Computed values

[PBEsol] anti-post-perovskite V3PN, compare: mixture: V_PBEsol = 10.79 A^3/atom, PBEsol formation enthalpy ΔHf at 0 K = -1.088 eV/atom
[PBEsol] KRu4O8 (I4/m), compare: elements: V_PBEsol = 11.51 A^3/atom, PBEsol formation enthalpy ΔHf at 0 K = -1.144 eV/atom, maximum local magnetic moment (PBEsol) = 0.00 μB [expt.: volume = 11.75 Å³/atom (diffraction)]
[PBEsol] rhombohedral In3Se4 (R-3m, No. 166), compare: mixture: V_PBEsol = 24.91 A^3/atom, PBEsol formation enthalpy ΔHf at 0 K = -0.499 eV/atom
[PBEsol] ScZr6N8 (Fm-3m), compare: mixture: V_PBEsol = 12.21 A^3/atom, PBEsol formation enthalpy ΔHf at 0 K = -1.836 eV/atom